crystal & space group & case & theory & result & measured \\
\hline
HfFe3 & R-3m & - & PET-OMat-S (machine-learned potential) & lowest ω$_{opt}$(Γ) (< 0 if imaginary) 58.10 cm⁻¹ & - \\
MgSiO3 & R3c & -1.2% biaxial strain in the (0001) plane & PBE0@PBE & theoretical minimum vertical band gap 8.062 eV & unstrained MgSiO3 (enstatite, Pbca): band gap = 8.8 eV (300 K, normal-incidence specular reflectance) \\
Cr$_{3}$Fe$_{3}$Ga$_{2}$C$_{2}$ & #115 & - & WC & theoretical band-gap energy 0.00 eV & - \\
In$_{3}$GaN$_{4}$ & #6 & [010]–[100] shear strain: +2.4% & PBEsol & strain-induced change in total energy 1.386 meV per atom; shear stress 1.285 GPa & - \\
PbSn & Pm-3m & - & MACE-MPA-0 (machine-learned potential) & average volume per atom 29.6 Å3/atom & - \\
MgNi$_{2}$O$_{3}$ & #164 & -1% (0001) biaxial strain & rigid-ion Morse (force field) & strain-induced change in total energy 2.228 meV per atom; direction-averaged in-plane stress σ$_{ip}$ (positive for tension) -3.897 GPa & - \\
Bi$_{2}$O$_{2}$Se (bismuth oxyselenide) & #139 & uniaxial strain ∥ [001]: -1.5% & PBEsol & lowest ω$_{opt}$(Γ) (< 0 if imaginary) 58.34 cm⁻¹ & - \\
Sc2AlN3 & I4/mmm & -1.2% biaxial strain in the (110) plane & PBE & average volume per atom 10.5 Å3/atom & - \\
Nb$_{2}$AsP & #44 & +1% (001) biaxial strain & AM05 & average volume per atom 16.5 Å3/atom & - \\
TiPdAlAs & Pmn21 & - & PBE & D(E) averaged from about 0.2 eV below to about 0.2 eV above E$_{F}$ 0.629 states/eV per atom & - \\
C11b molybdenum disilicide & - & - & LDA & average volume per atom 13.1 Å3/atom & volume = 13.42 Å³/atom (diffraction) \\
Mo2S3Se & P3m1 & - & optB86b-vdW & theoretical minimum vertical band gap 1.338 eV & - \\